Crystal, Symmetry, System, lab value, Method, Result
willemite-II N4Si3, -, "C atom occupying a N lattice site, 12.5% C-doped", -, PBE, "unit-cell edge length a 6.559 Å; ⟨dNN⟩ (dopant site, 3-fold coordination) 1.829 Å; per-atom volume change ΔV/V0 2.288 %"
B2 OsZr, -, "Co atom occupying an Os lattice site, 6.25% Co-doped", -, PBE, "unit-cell edge length a 3.278 Å; ⟨dNN⟩ (dopant site, 8-fold coordination) 2.820 Å; per-atom volume change ΔV/V0 -0.332 %"
NTa, P-62m, -, "a = 5.191, c = 2.906 Å (ε, hexagonal), density = 14.36 g/cm³ (hexagonal, theoretical (X-ray) density)", PBEsol, unit-cell edge length a 5.179 Å; lattice parameter c 2.896 Å; mass density 14.44 g/cm³; average distance from each atom to its closest neighbor 2.076 Å; shortest nearest-neighbor distance 2.038 Å
HfN7Ti6, P-1, -, -, PBE, unit-cell edge length a 3.038 Å; lattice constant b 6.813 Å; lattice parameter c 7.449 Å
CdHgZn3S5, R3m, -, -, r²SCAN, unit-cell edge length a 3.932 Å; lattice parameter c 49.05 Å
Ge2Pt, Pnnm, -, "a = 5.779, b = 6.197, c = 2.914 Å (diffraction, on the paper's own axes)", r²SCAN, unit-cell edge length a 5.761 Å; lattice constant b 6.215 Å; lattice parameter c 2.971 Å; mass density 10.62 g/cm³; average distance from each atom to its closest neighbor 2.506 Å; shortest nearest-neighbor distance 2.501 Å
AlCl3, -, "sheet, under +1% of biaxial strain in its plane", -, PBEsol, unit-cell edge length a 5.987 Å; distance between the outermost atomic planes 2.650 Å
TiPdNi2Si4, Pm, -, -, PBEsol, unit-cell edge length a 5.670 Å; lattice constant b 2.964 Å; lattice parameter c 6.367 Å; β (conventional cell) 91.02 °